First-principles data

GW (G0W0 from PBEsol) gives zinc blende gallium phosphide (-2% isotropic strain within the (111) plane) a theoretical bandgap of 1.89 eV. In the lab, unstrained GaP (F-43m) shows a band gap of 2.2 eV (surface-barrier photoresponse).
r2SCAN+rVV10 gives AlMoRhRu (P4mm, #99) (keeping the NbRuRhAl lattice) a theoretical bandgap of 0.00 eV.
GW (G0W0 from PBE) gives 3C-silicon carbide (uniaxial strain ε = +3% along [111]) a theoretical bandgap of 2.10 eV. Measurements on unstrained SiC (3C, F-43m) find a band gap of 2.36 eV (300 K).
optB88-vdW predicts that AlB2-type ScB2 (P6/mmm) (-0.8% biaxial strain in the (10-10) plane) has a theoretical bandgap of 0.00 eV. In experiments on unstrained ScB2 (P6/mmm), the band gap is 0 eV (a metal, no gap).
HSEsol predicts that LaRbS₂ (R-3m, #166) has a theoretical bandgap of 3.39 eV. As measured, LaRbS2 (R-3m) has a band gap of 3.84 eV (doped, band edge in photoluminescence excitation).
DFT-PBE gives GaAl2N3 (P3m1) a theoretical bandgap of 2.75 eV. When GaAl2N3 (alloy, P63mc) is measured, the band gap is 4.87 eV (film, optical transmittance and reflectance).
DFT (r2SCAN) predicts that Li₃Sb (lithium antimonide) (Fm-3m, #225) (-0.8% isotropic strain within the (001) plane) has a theoretical bandgap of 1.12 eV. When unstrained Li3Sb (β, Fm-3m) is measured, the band gap is 1.25 eV.
vdW-DF gives cubic sodium sulfide (-1% isotropic strain within the (001) plane) a theoretical bandgap of 2.62 eV.
DFT-PBE predicts that cubic rubidium selenide (+2.4% isotropic strain within the (001) plane) has a theoretical bandgap of 1.71 eV.
DFT (LDA) predicts that rock salt magnesium selenide has a theoretical bandgap of 1.70 eV. Experimentally, MgSe (zincblende, F-43m) has a band gap of 4.0 eV.
DFT-PBE gives InAlN2 (P3m1) a theoretical bandgap of 0.97 eV. As measured, Al0.5In0.5N (alloy, wurtzite, P63mc) has an optical gap of 2.56 eV (film, sputtered on sapphire, degenerate n-type 10^20-10^21 cm-3, Burstein-Moss shifted).
DFT-PBEsol gives AsIn₄N₃ (P-43m, #215) a theoretical bandgap of 0.00 eV.
GW (G0W0 from PBE) gives marcasite-type iron diselenide (Pnnm, #58) (at 2 GPa) a theoretical bandgap of 0.72 eV. Experiment gives FeSe2 (orthorhombic, Pnnm) at ambient pressure a band gap of 1.0 eV.
HSE06@PBE gives rock salt lithium fluoride a theoretical bandgap of 11.44 eV. Experimentally, LiF (Fm-3m) has a band gap of 14.2 eV.
HSE06@PBE gives YTlSe2 (R-3m) a theoretical bandgap of 1.67 eV.
DFT-PBEsol gives KTaO3 (Pm-3m) (+1.5% biaxial strain in the (001) plane, other dimensions held) a theoretical bandgap of 1.99 eV. When unstrained KTaO3 (perovskite, cubic, Pm-3m) is measured, the band gap is 3.62 eV (286 K, second of two analyses, Faraday effect).
DFT (LDA) gives ZnTe (F-43m) a theoretical bandgap of 1.28 eV. Measurements on it find a band gap of 2.2 eV (sphalerite).
DFT-PBE predicts that C (Fd-3m) (+1% biaxial strain in the (001) plane) has a theoretical bandgap of 4.13 eV. Experiment gives unstrained C (diamond, Fd-3m) a band gap of 5.48 eV (0 K).
GW (G0W0 from PBE) gives wurtzite aluminum nitride (at 20 GPa) a theoretical bandgap of 6.46 eV. In experiments on AlN (2H, P63mc) at ambient pressure, the band gap is 6.2 eV (300 K).
DFT-PBE predicts that PbF₂ (lead fluoride) (Fm-3m, #225) has a theoretical bandgap of 4.42 eV. Experimentally, it has a band gap of 5.0 eV (cubic).
revPBE predicts that LiI (lithium iodide) (Fm-3m, #225) (+2% strain along the [001] axis, no transverse cell relaxation) has a theoretical bandgap of 4.42 eV. Measurements on unstrained LiI (NaCl structure, Fm-3m) find a band gap of 6.1 eV.
hybrid DFT (HSE06) predicts that delafossite CuO₂Rh (R-3m, #166) (+0.8% isotropic strain within the (0001) plane) has a theoretical bandgap of 2.24 eV. In experiments on CuO2Rh (R-3m), the optical gap is 1.9 eV (roughly, at an unstated temperature, by diffuse reflectance, on a powder).
DFT-PBEsol gives BaCdF₄ (P4/mmm, #123) a theoretical bandgap of 3.89 eV.
GW (G0W0 from PBE) gives CuPt-ordered GaAlAs2 (R3m) a theoretical bandgap of 1.75 eV.
GLLB-SC gives 3R-copper gallium oxide (at 20 GPa) a theoretical bandgap of 2.55 eV. Experiment gives CuGaO2 (R-3m) at ambient pressure a band gap of 2.55 eV (powder, optical absorption).
GW (G0W0 from PBE) gives half-Heusler lithium zinc arsenide (F-43m, #216) a theoretical bandgap of 1.44 eV. As measured, it has a band gap of 1.51 eV.
GW (G0W0 from PBE) predicts that antifluorite potassium sulfide (at 4 GPa) has a theoretical bandgap of 4.56 eV.
PBE0@PBE predicts that antifluorite lithium oxide has a theoretical bandgap of 7.36 eV. In experiments on it, the optical gap is 6.6 eV (optical absorption).
DFT (LDA) gives gamma-TiCu (P4/nmm) (+2% biaxial strain in the (001) plane) a theoretical bandgap of 0.00 eV.
DFT-PBE predicts that Mg₃P₂ (magnesium phosphide) (P-3m1, #164) has a theoretical bandgap of 1.26 eV. Experiment gives Mg3P2 (Ia-3) a band gap of 1.6 eV (approximate value).
DFT (r2SCAN) predicts that hexagonal diamond Si (P63/mmc) (+2% biaxial strain in the (0001) plane) has a theoretical bandgap of 0.59 eV. In experiments on unstrained Si (4-layer polytype, P63/mmc), the band gap is 1.2 eV (optical transmission).
GLLB-SC gives ordered CdS₀.₅Se₀.₅ (P-4m2, #115) (+2% strain along the [001] axis, no transverse cell relaxation) a theoretical bandgap of 1.73 eV.